Within SevenNet-0 (machine-learned potential), Zr7Mo [P4/mmm] is found to have a Hill shear modulus of 4.27 GPa, a VRH Young's modulus of 12.62 GPa, an elastic constant C11 of 123.0 GPa, an elastic constant C12 of 92.16 GPa, an elastic constant C13 of 83.17 GPa and an elastic constant C33 of 82.25 GPa.
kesterite-type ZnCu2GeSe4 was studied in hybrid DFT (HSE06), where its mass density equals 5.461 g/cc, its avg. NN distance rNN equals 2.409 Å, its lattice parameter along the a axis equals 5.636 Å, its unit cell dimension c equals 11.12 Å and its avg. NN distance at the Zn site (4 neighbors) equals 2.461 Å. Measurements on it find a = 5.61 Å (X-ray diffraction). Measurements on ZnCu2GeSe4 (tetragonal) find a density of 5.54 g/cm³ (calculated from lattice parameters).